* Zr5Ge4 (space group P63/mcm), Hf substituting for Zr (7-fold site), 1 in 20: r²SCAN lattice constant a 8.323 Å, lattice constant c 5.713 Å, mean distance from the doped site to its 7 nearest neighbours 2.844 Å, change in volume per atom -0.204 %
* lanthanum fluoroselenide (space group P6_3/mmc): r²SCAN lattice constant a 4.219 Å, lattice constant c 8.239 Å, density 6.195 g/cm³, mean distance to the nearest neighbour 2.687 Å, shortest distance between two atoms 2.436 Å; vs experiment: a = 4.217, c = 8.188 Å
* Au3MgBa2Ge4 (space group P-4m2), Ga_Ge defect (site 1 of 3), 1-in-16 replacement: r²SCAN lattice constant a 4.570 Å, lattice constant c 11.04 Å, mean distance from the doped site to its 4 nearest neighbours 2.652 Å, change in volume per atom -0.030 %
* YH6Cu3O6Cl3 (space group P-3m1), S_Cl defect (14-fold site), 1-in-6 replacement: r²SCAN (remark: not the ground state; doubtful) lattice constant a 6.764 Å, lattice constant c 5.607 Å, mean distance from the doped site to its 14 nearest neighbours 2.853 Å, change in volume per atom 0.396 %
* YSO (space group Cmce): r²SCAN lattice constant a 12.41 Å, lattice constant b 5.668 Å, lattice constant c 5.659 Å
* Sn3GaLa4 (space group Pmm2), Pb_Sn defect (site 2 of 3), 1-in-12 replacement: r²SCAN lattice constant a 4.409 Å, lattice constant b 4.808 Å, lattice constant c 11.89 Å, mean distance from the doped site to its 2 nearest neighbours 2.929 Å, change in volume per atom 0.263 %
* PtTa (space group Pmma), Zn_Pt defect, 1-in-16 replacement: r²SCAN lattice constant a 4.640 Å, lattice constant b 2.784 Å, lattice constant c 5.004 Å, mean distance from the doped site to its 12 nearest neighbours 2.831 Å, change in volume per atom -0.192 %
* SnPdSe3 (space group C2/m), Ga_Pd defect, 1-in-6 replacement: r²SCAN+rVV10 lattice constant a 15.06 Å, lattice constant b 3.751 Å, lattice constant c 9.660 Å, mean distance from the doped site to its 4 nearest neighbours 2.682 Å, change in volume per atom -0.709 %